{"compound": "orthorhombic tetrapotassium hexaniobate (K4Nb6O17)", "space_group": "Pna2_1", "method": "optB86b-vdW", "cell volume per atom [A^3/atom]": 15.5, "measured": "volume 15.55 Å³/atom (diffraction)"}
{"compound": "mcconnellite (cuprous chromite)", "method": "r²SCAN+D4", "remark": "without LO-TO splitting", "highest phonon wavenumber at q = 0 (without LO–TO splitting) [cm⁻¹]": 707, "measured": "highest zone-centre phonon 702.7 cm⁻¹ (3-layer polytype, powder, Raman)"}